First-principles data

r²SCAN run on cubic perovskite BaSiO3 [Pm-3m] finished: volume = 10.9 Å³ per atom
r²SCAN run on SrCu4Sn2(110) slab [I4/mcm] finished: work function = 2.57 eV
perturbation theory (r2SCAN) run on Na2In2Bi2Sb5As [Pm] finished: electronic permittivity, as AMSET was given it = 13.6
r²SCAN run on CaAu [Pm-3m] finished: width of the hyperbolic range of photon energy = 0.00 eV, chroma C* = 21, lightness L* = 70, redness a* = 20, yellowness b* = -8, least plasma energy over polarisations = 6.99 eV
r²SCAN run on Ba3TeO6 [P-1] finished: formation energy = -2.49 eV per atom
r2SCAN+rVV10 run on CsDySiS4 [P212121] finished: formation energy = -1.69 eV per atom
r²SCAN run on Ta10Ga5GeC2(031) slab [Pmma] finished: work function = 4.65 eV
r²SCAN run on CoPd5 [Cmmm] finished: largest atomic moment = 2.36 μB, magnetisation = 0.53 T, size of the spin polarisation at Fermi level = 53 %, lead of parallel spins over the best other order = 61 meV per magnetic atom
r2SCAN+rVV10 run on TiCoSi [P-62m] finished: largest atomic moment = 0.89 μB, magnetisation = 0.00 T, size of the spin polarisation at Fermi level = 0.00 %, lead of parallel spins over the best other order = -27.8 meV per magnetic atom
r²SCAN run on AgPd2Al5O10H2 [R-3m] finished: transmittance of daylight through a film 200 nm thick = 14 %, reflectance at 555 nm = 13 %, contrast of the reflectance between polarisations at 555 nm = 6 points
r²SCAN run on ScTa3O6(10-11) slab [R-3] finished: work function = 4.05 eV
r²SCAN run on Lu2Si2O7 [P21/c], temperature: 300 finished: lattice thermal conductivity along c at 300 K by the Boltzmann equation in r2SCAN = 6.55 W/(m K) [measured: Lu2Si2O7 (C2/m): thermal conductivity 4.4 W/(m K) (295 K)]
HSE06 run on HgZn2Be7Te10 [P-4m2] finished: computed band gap = 2.08 eV
r²SCAN run on Cu2AsPS2 [P31] finished: volume = 18.1 Å³ per atom
r²SCAN run on Pd25Ge9 [P-3] finished: volume = 14.9 Å³ per atom
r²SCAN run on RaIn4Se7 [Pmn21] finished: net magnetic moment = 0.00 μB per atom